First-principles data

PBEsol run on KLi2RbTe2 (space group P4mm) finished: lowest q = 0 optical phonon frequency ν_opt (minus sign if imaginary) = 63.02 cm-1, average high-frequency dielectric constant = 4.615, direction-averaged n(0) = 2.148, birefringence Δn (n_e − n_o) = -0.088
WC run on CoMn (space group Pmma), (001) biaxial strain, ε = +1% finished: density of states N(E) averaged over approximately E_F ± 0.2 eV = 1.027 states/eV per atom, ⟨v_F⟩ = 2.718 10⁵ m/s
HSE06+BSE run on delafossite CuLaO2, uniaxial [11-20] strain of +3%, laterally clamped (remark: doubtful) finished: exciton binding energy (lowest direct state) = 0.711 eV, spectral position of the lowest-energy bright exciton = 3.378 eV, index of refraction at 589 nm (excitons included) = 2.283
LDA run on C2GeSi5 (space group P3m1) finished: lowest q = 0 optical phonon frequency ν_opt (minus sign if imaginary) = 77.57 cm-1
PBEsol run on CaMg2NSb (space group P4/mmm) finished: bulk modulus = 73 GPa
OFR2 run on AuCa2Pd (space group Fm-3m) finished: volume per atom = 22.0 A^3/atom
HSE06+D3(BJ) run on Ta2Se (space group P4/nmm), -0.8% uniaxial strain along [110] (remark: without LO-TO splitting) finished: highest phonon wavenumber at q = 0 (without LO–TO splitting) = 234 cm-1
TM run on CuPt2Zn (space group Pmmm) finished: density of states N(E) averaged over approximately E_F ± 0.2 eV = 0.354 states/eV per atom, ⟨v_F⟩ = 7.068 10⁵ m/s
r2SCAN run on CN3Zr4 (space group Pm) finished: average distance from the Zr site to its first coordination shell = 2.274 Å
HSE06 run on CoH6La (space group R-3m), (0001) biaxial strain, ε = -0.5% finished: calculated band gap E_g = 3.13 eV
HSE06 run on GdInPd2 (space group Immm) finished: volume per atom = 19.8 A^3/atom; vs lab value: GdInPd2 (Fm-3m): volume = 19.27 Å³/atom (diffraction)
PBEsol run on Hg5MnSe2Te4 (space group P3m1) (remark: not the ground state) finished: total magnetic moment per atom = 0.41 Bohr magnetons per atom
HSE06 run on BaCu2Sn2 (space group C2/m) (remark: without LO-TO splitting) finished: highest phonon wavenumber at q = 0 (without LO–TO splitting) = 204 cm-1
MACE-MPA-0 (machine-learned potential) run on AuBaGe2In (space group I4mm) finished: E_f = -0.43 eV per atom
HSE06 run on CaFeO4 (space group I41/a) finished: total magnetic moment per atom = 0.00 Bohr magnetons per atom
PBEsol run on Be2SnZn2Te5 (space group Imm2) finished: m_e* = 0.51 m0
PBEsol run on ZrPtIn (space group F-43m) finished: density of states N(E) averaged over approximately E_F ± 0.2 eV = 1.924 states/eV per atom, ⟨v_F⟩ = 1.638 10⁵ m/s
HSE06 run on O4VY (space group P2/c), at the lattice parameters of InVO4 finished: mean NN distance = 1.794 Å, ⟨d_NN⟩ (Y site, 6-fold coordination) = 2.277 Å
r2SCAN run on hcp Al finished: density of states N(E) averaged over approximately E_F ± 0.4 eV = 0.395 states/eV per atom
PBEsol run on InAl3N3As (space group Pm) finished: density ρ = 4.593 g/cc, mean NN distance = 1.983 Å, lattice parameter a = 5.660 Å, lattice parameter b = 3.374 Å, c = 5.920 Å, conventional unit-cell parameter β = 90.13 degrees
PBEsol run on wurtzite MgSe, (10-10) biaxial strain, ε = -2.4% finished: strain energy per atom = 5.823 meV atom⁻¹, direction-averaged in-plane stress σ_ip (positive for tension) = -1.456 GPa
HSEsol run on SrCu2In2 (space group I4/mmm), on the lattice of SrIr2In2 finished: calculated band gap E_g = 0.00 eV
PBEsol+DMFT run on BV (space group Pnma) finished: largest local d moment surviving at long times in the paramagnet = 0.030 μB, largest instantaneous d-electron local moment = 1.764 μB, effective mass enhancement = 1.177
HSE06 run on C3Hf2Ta2 (space group I4/mmm) finished: density of states N(E) averaged over approximately E_F ± 0.2 eV = 0.432 states/eV per atom